Task: estimate the HSE06 result for tetragonal CoFe₈ (I4/mmm).
Answer: V/N 9.9 Å^3/atom

Task: estimate the SG4 result for Ag2Cu3 (C2/m).
Answer: V/N 13.6 Å^3/atom

Q: What does r2SCAN+D3(BJ) give for trigonal Hf₂SnSe₆ (P-3m1) (+1.5% isotropic strain within the (0001) plane)?
A: The V/N is 26.2 Å^3/atom.

Task: estimate the r2SCAN result for In6N4PAs (P3m1).
Answer: V/N 18.9 Å^3/atom

Task: estimate the r2SCAN result for tetragonal MgCdS₂ (P-4m2).
Answer: V/N 24.0 Å^3/atom

Task: estimate the r2SCAN+SOC result for tetragonal LaYPd₂ (P4/mmm).
Answer: V/N 23.0 Å^3/atom

Task: estimate the rSCAN result for tetragonal GeSi₃ (P-4m2).
Answer: V/N 20.7 Å^3/atom

Task: estimate the OFR2 result for cubic CaYCdAg (F-43m).
Answer: V/N 24.6 Å^3/atom

Task: estimate the HSE06 result for tetragonal PdCu₄ (I4/m) (+0.75% [001] uniaxial strain).
Answer: V/N 12.7 Å^3/atom
As measured, unstrained PdCu4 (P42/m) has a volume of 12.44 Å³/atom (diffraction).

Task: estimate the HSE06 result for triclinic Ag₂InGaSeTe₃ (P1) (under an applied pressure of 2 GPa).
Answer: V/N 29.7 Å^3/atom

Task: estimate the PBEsol result for orthorhombic NbMoB₂ (Pmc2₁).
Answer: V/N 10.7 Å^3/atom

Q: What does PET-OMAD-S+D3(BJ) (machine-learned potential) give for 2H-SnS2 (P-3m1) (remark: doubtful: it relaxed to a cell whose proportions differ from the given one's by over 8%)?
A: The V/N is 21.0 Å^3/atom.